[PBEsol] ZnIn₄N₄S [R3m, #160], +1% biaxial strain parallel to (0001): energy relative to the unstrained cell = 2.442 meV/atom, mean in-plane stress, positive in tension = 2.395 GPa
[GLLB-SC] K3GeSe3 [C2/m], -3.6% biaxial strain in the (010) plane, other dimensions held: theoretical smallest direct gap = 3.426 eV
[HSE06] Y₃Rh₂Ag [P4/mmm, #123], -1.5% biaxial strain parallel to (001): mean in-plane stress, positive in tension = -2.119 GPa
[PBEsol] SrZrSi2O7 [Cmcm]: volume = 13 Å³/atom; vs measured: SrZrSi2O7 (P21/c): volume 13.28 Å³/atom (295 K, diffraction)